When NiVTe4 [P21/m] is calculated with DFT-PBEsol, the lattice constant a is 6.131 Å, the lattice constant b is 3.583 Å, the lattice constant c is 13.02 Å, the density is 7.215 g/cm³, the mean distance to the nearest neighbour is 2.564 Å and the β of the conventional cell is 93.74 °. When trigonal ordered Ge0.625Si0.375 [P3m1] is calculated with DFT-PBEsol, the lattice constant a is 3.943 Å, the lattice constant c is 25.87 Å, the density is 4.265 g/cm³, the mean distance to the nearest neighbour is 2.407 Å, the shortest distance from Ge to its first shell of neighbours is 2.395 Å and the longest distance from Ge to its first shell of neighbours is 2.473 Å. When tetragonal BiTaO4 (bismuth tantalate) [I4_1/amd] (under uniaxial strain of -2% in the [001] direction) is calculated with DFT-PBEsol, the lattice constant a is 7.502 Å, the lattice constant c is 6.628 Å, the density is 8.083 g/cm³, the mean distance to the nearest neighbour is 1.939 Å, the shortest distance from O to its first shell of neighbours is 1.852 Å and the longest distance from O to its first shell of neighbours is 1.852 Å. In experiments on unstrained BiTaO4 (phase not stated), the density is 9.149 g/cm³ (from XRD lattice parameters). We ran DFT-PBEsol on orthorhombic Nb-Mo compound NbMo [Cmmm] (-1.5% (100) biaxial strain) and found that its lattice constant a is 3.234 Å, its lattice constant b is 4.478 Å, its lattice constant c is 4.414 Å, its density is 9.812 g/cm³, its mean distance to the nearest neighbour is 2.736 Å and its shortest distance from Nb to its first shell of neighbours is 2.736 Å. We ran DFT-PBEsol on Sc6GaN7 [Immm] (+0.5% biaxial strain in the (100) plane) and found that its lattice constant a is 3.135 Å, its lattice constant b is 4.489 Å, its lattice constant c is 22.00 Å, its density is 4.694 g/cm³, its mean distance to the nearest neighbour is 2.210 Å and its shortest distance from N to its first shell of neighbours is 2.175 Å. When tetragonal ordered Hf0.5Zr0.5N [P4/mmm] is calculated with DFT-PBEsol, the lattice constant a is 3.199 Å, the lattice constant c is 4.520 Å, the density is 10.69 g/cm³, the mean distance to the nearest neighbour is 2.260 Å, the shortest distance from Zr to its first shell of neighbours is 2.260 Å and the longest distance from Zr to its first shell of neighbours is 2.262 Å. We ran DFT-PBE on fcc rhenium and found that its lattice constant a is 3.914 Å, its density is 20.63 g/cm³ and its mean distance to the nearest neighbour is 2.768 Å. Measurements on Re (P63/mmc) find a density of 21.02 g/cm³ (at STP). When rhombohedral In2Ga2PAs3 [R3m] is calculated with DFT-PBE, the lattice constant a is 4.181 Å, the lattice constant c is 41.05 Å, the density is 5.008 g/cm³ and the mean distance to the nearest neighbour is 2.500 Å. When ferroelectric LiTaO3 [R3c] (-2.4% biaxial strain in the (0001) plane) is calculated with DFT-PBE, the lattice constant a is 5.068 Å, the lattice constant c is 14.14 Å, the density is 7.473 g/cm³, the mean distance to the nearest neighbour is 1.936 Å, the shortest distance from Li to its first shell of neighbours is 1.999 Å and the longest distance from Li to its first shell of neighbours is 2.273 Å. Experimentally, unstrained LiTaO3 (rhombohedral perovskite, R3c) has a = 5.153, c = 13.78 Å. Experimentally, unstrained LiTaO3 (trigonal, R3c) has a density of 7.454 g/cm³ (298 K, X-ray density). When trigonal Ba2MnSnO6 (barium manganese tin oxide) [P-3m1] (under uniaxial strain of +0.5% in the [0001] direction) is calculated with DFT-PBE, the lattice constant a is 5.894 Å, the lattice constant c is 5.300 Å, the density is 5.670 g/cm³, the mean distance to the nearest neighbour is 2.139 Å, the shortest distance from Sn to its first shell of neighbours is 2.109 Å and the longest distance from Sn to its first shell of neighbours is 2.109 Å. When LiCl [P63mc] is calculated with DFT-PBE, the lattice constant a is 3.923 Å, the lattice constant c is 6.278 Å, the density is 1.683 g/cm³, the mean distance to the nearest neighbour is 2.385 Å, the shortest distance from Li to its first shell of neighbours is 2.385 Å and the longest distance from Li to its first shell of neighbours is 2.391 Å. When LiCl (P63mc) is measured, a = 3.852, c = 6.118 Å (film, 223 K, powder X-ray diffraction). When LiCl (rock-salt, Fm-3m) is measured, the density is 2.068 g/cm³ (298 K). We ran DFT-PBE on orthorhombic TaNbO5 (tantalum niobium oxide) [Immm] (external pressure of 4.5 GPa) and found that its lattice constant a is 3.832 Å, its lattice constant b is 7.723 Å, its lattice constant c is 13.06 Å, its density is 6.082 g/cm³, its mean distance to the nearest neighbour is 1.928 Å and its shortest distance from O to its first shell of neighbours is 1.895 Å. When monoclinic ordered Ga0.625Al0.375N [Cm] (+2.4% (001) biaxial strain) is calculated with DFT-PBE, the lattice constant a is 11.28 Å, the lattice constant b is 6.521 Å, the lattice constant c is 5.111 Å, the density is 4.783 g/cm³, the mean distance to the nearest neighbour is 1.942 Å and the shortest distance from N to its first shell of neighbours is 1.909 Å. When tetragonal Cs2Cu2TiSe4 (cesium copper titanium selenide) [P4_2/mcm] (-1% (001) biaxial strain) is calculated with DFT-PBEsol, the lattice constant a is 5.726 Å, the lattice constant c is 14.34 Å, the density is 5.345 g/cm³, the mean distance to the nearest neighbour is 2.679 Å, the shortest distance from Cs to its first shell of neighbours is 3.626 Å and the longest distance from Cs to its first shell of neighbours is 4.153 Å. Experiment gives unstrained Cs2Cu2TiSe4 (P42/mcm) a = 5.852, c = 14.234 Å (153 K, diffraction). When trigonal Mg2V3O8 (magnesium vanadium oxide) [P31c] is calculated with PBE+U, the lattice constant a is 5.915 Å and the lattice constant c is 9.493 Å. We ran DFT-PBEsol on L11 NiCu and found that its lattice constant a is 2.473 Å, its lattice constant c is 12.20 Å, its density is 9.423 g/cm³ and its mean distance to the nearest neighbour is 2.473 Å.